trigonal GaSbO4 (#152)
functional: SevenNet-l3i5 (machine-learned potential)
remark: without LO-TO splitting
highest-frequency Γ mode without LO–TO splitting: 823 cm-1

cubic EuAg3 (#225)
functional: PET-OMat-S (machine-learned potential)
bulk elastic modulus: 50 GPa

monoclinic ZrSi5N8 (#6)
functional: DFT-PBEsol
volume: 11.5 Å3/atom

Mg2CdZnO4 (Pm)
functional: DFT-PBEsol
me*: 0.24 m_0

monoclinic In6Te2Se3S (#8), (010) in-plane biaxial strain of -4.5%, no out-of-plane cell relaxation
functional: PBE+D3(BJ)
strain energy per atom: 27.38 meV per atom
direction-averaged in-plane stress σip (positive for tension): -3.559 GPa

BiSb3Se3Te3, nanosheet, biaxially strained in plane by +1.2%
functional: DFT-PBE
harmonic average of the effective mass of holes over crystal directions: 0.729 m_0

ilmenite-type MnSnO3 (#148)
functional: DFT-r2SCAN
max. atomic spin moment ms: 4.421 μB

tetragonal CoAl4 (#87), -0.8% [001] uniaxial strain
functional: DFT-PBEsol
volume: 13.8 Å3/atom

tetragonal ScSbGe2Te2 (#99)
functional: DFT-PBE
density of states within about 0.2 eV of the Fermi energy: 0.478 states/eV per atom

rock-salt NbC
functional: DFT-PBEsol
DOS at EF: 0.365 states/eV per atom
average electron speed at the Fermi level: 8.177 10⁵ m/s

orthorhombic Cs2TaNbO6 (#25)
functional: SCAN
remark: doubtful
me*: 0.54 m_0

CuNbO3 (R-3)
functional: MACE-MPA-0+D3(BJ) (machine-learned potential)
formation energy per atom: -1.91 eV/atom

monoclinic SnSi3O8 (#5)
functional: DFT (LDA)
calculated Eg: 3.48 eV

Cd5S2Se2Te (I-4m2), at 1 GPa
functional: DFT-PBEsol
volume: 27.5 Å3/atom

hexagonal EuCo2Al9 (#191), at 10 gigapascals
functional: DFT-PBE
lattice parameter a: 7.654 Å
c lattice constant: 3.734 Å
density ρ: 4.494 g/cc
mean nearest-neighbor separation: 2.442 Å
minimum first-shell distance around Co: 2.209 Å
d_max from Co to its first coordination shell: 2.486 Å
measured: EuCo2Al9 (P6/mmm) at ambient pressure: a = 7.865, c = 3.898 Å (293 K, diffraction)

tetragonal Pb2TiSiO6 (#123)
functional: SevenNet-0 (machine-learned potential)
volume: 11.6 Å3/atom